Al4 Pt2 Rh1 (space group R-3m) by r2SCAN meta-GGA → ΔH_f -1.13 eV per atom
Se1 V1 (space group Pnma) by PET-OMat-S (machine-learned potential) → volume per atom 16.1 Å³/atom; vs measured: Se1 V1 (P63/mmc): volume = 16.59 Å³/atom (diffraction)
Hf1 S2 Se2 Zr1 (space group Pm), 2D form, 1 layer by HSE06+D3(BJ) (remark: doubtful) → ionization energy 6.37 eV
Hf1 S4 W1 (space group C2/m) by rSCAN (remark: doubtful: it includes the strain energy of another functional's geometry) → ΔH_f -1.12 eV per atom
Ta5 W3 (space group P4/mmm), (110) facet, 6.8 Å film by r2SCAN+SOC (remark: doubtful) → D(E) averaged from about 0.2 eV below to about 0.2 eV above E_F 0.864 states/eV per atom
S4 Sn1 Te1, neutral V(Te) center in a sheet, 36-atom cell by HISS+SOC → electron affinity (EA) 6.41 eV
Ga2 Rh3 V1 (space group P4/mmm), In(Ga) center, 1 in 8 by r2SCAN meta-GGA → D(E) averaged from about 0.4 eV below to about 0.4 eV above E_F 0.578 states/eV per atom
ZrAu2Ga, (110) film, about 9 Å thick by r2SCAN meta-GGA → D(E) averaged from about 0.2 eV below to about 0.2 eV above E_F 0.642 states/eV per atom